| Formula | Space group | Theory | Cell volume per atom [Å³ per atom] | measured |
|---|---|---|---|---|
| AlTlO2 | Fd-3m | HSE06 | 16.1 | AlTlO2 (R-3m): volume 14.90 Å³/atom (diffraction) |
| Mg3YLu2 | P4/mmm | r2SCAN | 26.4 | - |
| ErLiTe2 | P3m1 | r2SCAN+rVV10 | 30.5 | - |
| TiCo6Ge6 | P6/mmm | r2SCAN | 12.6 | - |
| VSnCuS4 | Imma | r2SCAN | 19.1 | - |
| TlI | Fm-3m | HSEsol | 41.7 | TlI (Pm-3m): volume 36.99 Å³/atom (diffraction) |
| Ga4W | Im-3m | r2SCAN | 20.0 | - |
| IrTlS2 | R-3m | r2SCAN+rVV10 | 20.2 | - |
| FeMn4Ge3 | P-31m | PBE | 13.5 | - |
| RuCrBaH6 | C2/c | r2SCAN | 13.4 | - |
| SnPd | P213 | r2SCAN | 18.7 | SnPd (Pnma): volume 18.74 Å³/atom (diffraction) |
| KTaCl6 (potassium hexachlorotantalate(V)) | P312 | r2SCAN | 32.1 | - |
| FeThB | I41md | r2SCAN | 16.6 | - |
| LiAlS2 (lithium aluminum disulfide) | Ibam | PBE | 23.4 | - |
| VCrMgO4 | Imma | r2SCAN+U | 10.5 | - |
| Na2CdO2 | P21/c | r2SCAN | 14.7 | - |
| AlFe5Si2 | R-3m | r2SCAN | 10.7 | - |
| BaSbO2Cl | Cmcm | r2SCAN+rVV10 | 20.6 | volume 20.63 Å³/atom (diffraction) |
| HoNaO2 | R-3m | HSE06 | 13.6 | - |
| FeCuBr4 | P-42c | HSE06 | 36.0 | - |
| As4S | C2/c | r2SCAN | 24.8 | - |
| AuRhDy2 | Fm-3m | r2SCAN | 21.2 | - |
| FeSc2S4 | Fd-3m | PBE | 20.6 | volume 20.82 Å³/atom (diffraction) |
| IrCoTi2 | Fm-3m | r2SCAN | 14.2 | - |
| SnCrCs2Cl6 | C2/c | r2SCAN+U+rVV10 | 31.3 | - |
| VTiI6 | Fdd2 | r2SCAN+rVV10 | 34.9 | - |
| PtIr2Mg5 | P4/mmm | r2SCAN | 16.3 | - |
| TlF (thallium fluoride) | P4/nmm | PBE | 27.8 | TlF (Pma2): volume 20.52 Å³/atom (diffraction) |
| MoSrBa2O6 | I4/m | HSE06 | 15.6 | - |
| IrOF4 | I4/m | r2SCAN+rVV10 | 12.3 | - |
| ReTiBa2O6 | R-3m | r2SCAN+U | 13.0 | - |
| PdGeF8 | C2 | r2SCAN | 11.7 | - |